How well do first-principles methods describe Li2WO4-IV (C2/c)?

Volume
- calculated, DFT-PBEsol: 10.02 Å³/atom
- calculated, the RPA on the volume (on r2SCAN's orbitals): 10.19 Å³/atom
- calculated, r2SCAN+rVV10: 9.86 Å³/atom
- calculated, r2SCAN+D3(BJ): 10.08 Å³/atom
- calculated, DFT-r2SCAN: 10.27 Å³/atom
- calculated, SevenNet-0+D3(BJ) (machine-learned potential): 10.56 Å³/atom
- calculated, DFT-HSE06: 10.36 Å³/atom
- calculated, DFT-PBE: 10.47 Å³/atom
- lab: 10.36 Å³/atom (diffraction)